Computed values

ordered InTe0.25Se0.25S0.5 (#156) by rVV10 (remark: doubtful) → C44 9.70 GPa, Poisson's ratio (Voigt–Reuss–Hill average) 0.298
LiZn2 (P6/mmm) by PET-OMAD-S (machine-learned potential) → C44 14.41 GPa, Poisson's ratio (Voigt–Reuss–Hill average) 0.282, longitudinal sound speed in the polycrystalline material 4.362 km/s, isotropic aggregate V_S 2.404 km/s, Debye temperature from elastic constants 328.9 K
β-AgMgSb (P4/nmm) by PET-OMat-S (machine-learned potential) → C44 14.20 GPa, Poisson's ratio (Voigt–Reuss–Hill average) 0.373, longitudinal sound speed in the polycrystalline material 3.560 km/s, isotropic aggregate V_S 1.603 km/s, Debye temperature from elastic constants 189.7 K [experiment: AgMgSb (I-4c2): transverse speed of sound 1.715 km/s; AgMgSb (phase not stated): longitudinal speed of sound 3708 m/s (polycrystal)]
Ti5C2N3 (#139) by PET-OMat-S (machine-learned potential) → C44 172.6 GPa
BaBeTe2 (#166) by revPBE (remark: doubtful: the cell is unstable against strain in DFT) → C44 36.23 GPa
In2AlAsSb2 (#119) by PET-MAD-S 1.6 (machine-learned potential) → C44 31.56 GPa, Poisson's ratio (Voigt–Reuss–Hill average) 0.297, empirical-model Hv 3.456 GPa, longitudinal sound speed in the polycrystalline material 3.925 km/s, isotropic aggregate V_S 2.108 km/s, Debye temperature from elastic constants 223.3 K
Ba2ZrSnO6 (#123) by MACE-MPA-0 (machine-learned potential) → C44 79.18 GPa
KYSi2O6 (I-42m) by MACE-MPA-0+D3(BJ) (machine-learned potential) → C44 222.1 GPa, Poisson's ratio (Voigt–Reuss–Hill average) 0.214, longitudinal sound speed in the polycrystalline material 9.457 km/s, isotropic aggregate V_S 5.702 km/s, Debye temperature from elastic constants 889.6 K
MgGa3 (#221) by rev-vdW-DF2 → C44 11.74 GPa, Poisson's ratio (Voigt–Reuss–Hill average) 0.390, longitudinal sound speed in the polycrystalline material 3.501 km/s, isotropic aggregate V_S 1.486 km/s, Debye temperature from elastic constants 189.3 K
B2 ruthenium monoaluminide (#221) by GGA-PBE → C44 125.9 GPa, Poisson's ratio (Voigt–Reuss–Hill average) 0.278, longitudinal sound speed in the polycrystalline material 6.643 km/s, isotropic aggregate V_S 3.684 km/s, Debye temperature from elastic constants 512.0 K [experiment: Poisson's ratio 0.28 (polycrystal, experimental column of Table 8)]
CsKCdSe2 (#115), on the lattice of CsKMgSe2 by MACE-MPA-0 (machine-learned potential) → C44 5.79 GPa, Poisson's ratio (Voigt–Reuss–Hill average) 0.348, longitudinal sound speed in the polycrystalline material 3.024 km/s, isotropic aggregate V_S 1.461 km/s, Debye temperature from elastic constants 148.1 K
Sr6GaN5 (P63/mcm) by MACE-MPA-0 (machine-learned potential) → C44 17.75 GPa, Poisson's ratio (Voigt–Reuss–Hill average) 0.306, longitudinal sound speed in the polycrystalline material 4.707 km/s, isotropic aggregate V_S 2.487 km/s, Debye temperature from elastic constants 298.8 K